Calculated properties

As2SbTe3 (P-3m1) was studied in LDA, where its volume equals 27.6 Å³/atom.

Within r²SCAN, InAl7As7P (Cm) (at 4 GPa) is found to have a lattice constant a of 13.17 Å, a lattice constant b of 3.965 Å, a lattice constant c of 13.74 Å, a density of 4.037 g/cm³, a mean distance to the nearest neighbour of 2.407 Å and a shortest distance from Al to its first shell of neighbours of 2.348 Å.

Within GGA-PBEsol, Sr3V2Se7 (I4/mmm) is found to have a volume of 24.5 Å³/atom.

C2As2O6S2 (C2/c) (at 6 GPa) was studied in HSE06+D3(BJ), where its calculated smallest direct gap equals 2.849 eV and its hole mass (harmonic mean over directions) equals 0.800 m_e.

Within GGA-PBEsol, KMg4PAs2 (P4/mmm) (at 2 GPa) is found to have a hole mass (harmonic mean over directions) of 0.519 m_e.

Within MACE-MPA-0 (machine-learned potential), rhombohedral Rb$_2$FeSe$_2$O$_6$ (R$\bar{3}$m) (on the lattice of K2FeSe2O6) is found to have a bulk modulus of 62 GPa.

Within HSE, Ti5Ru3 (P4/mmm) (+0.8% biaxial strain in the (100) plane) is found to have a density of states within about 0.2 eV of the Fermi level of 0.518 states/eV per atom.

hexagonal ZnPbTi$_4$N$_2$ (P$\bar{6}$m2) (+1.6% biaxial strain in the (0001) plane, other dimensions held) was studied in HSE, where its density of states within about 0.2 eV of the Fermi level equals 0.470 states/eV per atom, its energy relative to the unstrained cell equals 7.059 meV/atom and its mean in-plane stress, positive in tension equals 4.840 GPa.

Lu3In3Se2S4 (P1) was studied in PET-OMAD-S (machine-learned potential), where its shear modulus (Hill average) equals 17.47 GPa, its Young's modulus (Hill average) equals 45.17 GPa, its Poisson's ratio (Hill average) equals 0.292, its longitudinal speed of sound in a polycrystal equals 3.011 km/s, its transverse speed of sound in a polycrystal equals 1.631 km/s and its elastic Debye temperature equals 187.0 K.

trigonal Ta$_3$Co$_7$MoAl (P3m1) was studied in PET-OMat-S (machine-learned potential), where its lowest optical phonon at the zone centre (negative if imaginary) equals 57.75 cm⁻¹.

Within HSE, tetragonal Al$_2$GeSe (I$\bar{4}$2d) (-1.6% biaxial strain in the (001) plane) is found to have an electron effective mass of 0.33 m_e.

Within r²SCAN, tetragonal Y$_2$Cu$_4$As$_5$ (I4/mmm) is found to have a lattice constant a of 3.932 Å, a lattice constant c of 25.27 Å, a density of 6.855 g/cm³, a mean distance to the nearest neighbour of 2.604 Å, a shortest distance from As to its first shell of neighbours of 2.434 Å and a longest distance from As to its first shell of neighbours of 3.032 Å.

Within r2SCAN+rVV10, rhombohedral B$_3$N$_2$As (R32) is found to have a shear modulus (Hill average) of 37.73 GPa, a Young's modulus (Hill average) of 92.85 GPa, an elastic constant C11 of 339.0 GPa, an elastic constant C12 of 45.02 GPa and an elastic constant C13 of 6.97 GPa.

monoclinic In$_2$CdTe$_2$ (P2$_1$/m) was studied in SCAN+rVV10, where its density of states within about 0.2 eV of the Fermi level equals 0.296 states/eV per atom.

Within MACE-MPA-0 (machine-learned potential), Ca2RuNbO6 (C2/m) is found to have a volume of 12.3 Å³/atom.

cubic TiTaFeIr (F$\bar{4}$3m) was studied in BLYP, where its magnetic moment equals 0.39 μB/atom.

trigonal SrReTeO$_6$ (P312) was studied in r²SCAN, where its formation energy equals -1.82 eV/atom.

Within SevenNet-l3i5+D3(BJ) (machine-learned potential), Ga3AlN3P (R3m) is found to have a shear modulus (Hill average) of 56.26 GPa, a Young's modulus (Hill average) of 148.4 GPa, an elastic constant C11 of 224.7 GPa, an elastic constant C12 of 98.04 GPa, an elastic constant C13 of 85.32 GPa and an elastic constant C33 of 241.4 GPa.

tetragonal CI$_4$ (I$\bar{4}$2m) (-0.8% uniaxial strain along [110]) was studied in HSE06+D3, where its volume equals 40.5 Å³/atom.

Within WC, hexagonal Hf$_5$AlC$_2$ (P$\bar{6}$m2) is found to have a calculated band gap of 0.00 eV.

orthorhombic Rb$_2$Ag$_2$HfSe$_4$ (C222) (on the lattice of Rb2Ag2HfS4) was studied in GGA-PBEsol, where its bulk modulus equals 40 GPa.

Within HSE, HgIn4As4Se (R3m) (+1.5% shear strain between [0001] and [1-100]) is found to have a calculated smallest direct gap of 0.265 eV.

Within LDA, orthorhombic Ru$_3$Co (Pmm2) is found to have a volume of 12.4 Å³/atom.

TiAlRu (Pmma) was studied in SCAN+rVV10, where its formation energy equals -0.55 eV/atom.

In the lab, Ag2Cu2O3 (I41/amd) at ambient pressure shows a volume of 13.22 Å³/atom (diffraction). Ag2Cu2O3 (I41/amd) (at 6 GPa) was studied in SevenNet-l3i5 (machine-learned potential), where its volume equals 13.1 Å³/atom.

orthorhombic ZrSi$_3$C$_4$ (Amm2) was studied in revTPSS (remark: doubtful: it includes the strain energy of another functional's geometry), where its formation energy equals -0.09 eV/atom.

Within HSE, orthorhombic TaCoPtAl$_5$ (Pmm2) is found to have a density of states within about 0.2 eV of the Fermi level of 0.287 states/eV per atom, a shear modulus (Hill average) of 82.34 GPa, a Young's modulus (Hill average) of 210.0 GPa, a Poisson's ratio (Hill average) of 0.275, a longitudinal speed of sound in a polycrystal of 5.684 km/s and a transverse speed of sound in a polycrystal of 3.166 km/s.

Within r²SCAN, trigonal Co$_2$ScO$_6$ (P$\bar{3}$1m) is found to have a magnetic moment of 0.33 μB/atom.

hexagonal Ba$_5$Ga$_6$ (P$\bar{6}$m2) was studied in PET-OMat-S (machine-learned potential), where its formation energy equals -0.39 eV/atom.

Within HSE, cubic Ti$_4$Rh$_4$Bi$_3$As (P$\bar{4}$3m) is found to have a calculated smallest direct gap of 1.349 eV and a median energy of the optical transitions of 3.727 eV.

Within r²SCAN, orthorhombic CuNiO$_2$ (Pmmm) (+1% uniaxial strain along [010]) is found to have a density of states within about 0.4 eV of the Fermi level of 0.495 states/eV per atom, an energy relative to the unstrained cell of 0.603 meV/atom and a uniaxial stress, positive in tension of 1.985 GPa.

triclinic MnAu$_2$Ag$_6$ (P$\bar{1}$) (-1% uniaxial strain along [100]) was studied in GGA-PBEsol, where its density of states within about 0.2 eV of the Fermi level equals 0.354 states/eV per atom, its spin polarisation near the Fermi level equals -19.67 %, its largest spin moment on one atom equals 4.076 μB, its energy relative to the unstrained cell equals 0.374 meV/atom and its uniaxial stress, positive in tension equals -0.638 GPa.